When LuScNb<sub>2</sub>O<sub>8</sub> (Cm, No. 8) (at the lattice parameters of LuAlNb<sub>2</sub>O<sub>8</sub>) is calculated with PBEsol, the computed smallest direct gap is 3.540 eV.

We ran r²SCAN on Mn<sub>3</sub>Co (P6<sub>3</sub>/mmc, No. 194) and found that its computed band gap is 0.00 eV.

When LiCu3TiTe4 (P-43m) is calculated with HSEsol+SOC, the volume is 24.5 Å³/atom.

When InAsO<sub>4</sub> (Cmcm, No. 63) is calculated with r²SCAN, the hole mass (harmonic mean over directions) is 1.696 m_e and the highest zone-centre vibration of the computed cell is 911.6 cm⁻¹.

We ran PBEsol on Pd<sub>2</sub>Ni (I4/mmm, No. 139) (+2% uniaxial deformation along [001]) and found that its computed band gap is 0.00 eV.

We ran PET-MAD-S 1.6+D3(BJ) (machine-learned potential) on KYLuF7 (Amm2) and found that its lowest optical phonon at the zone centre (negative if imaginary) is -41.70 cm⁻¹.

Measurements on unstrained BeO (wurtzite, P63mc) find a band gap of 10.6 eV. We ran HSE06 on α-BeO (biaxial ε<sub>∥</sub> = +1%, (10-10) plane) and found that its computed smallest direct gap is 9.392 eV.

We ran r2SCAN+rVV10 on Ti<sub>4</sub>C<sub>3</sub>O (Cmmm, No. 65) and found that its formation energy is -1.57 eV/atom.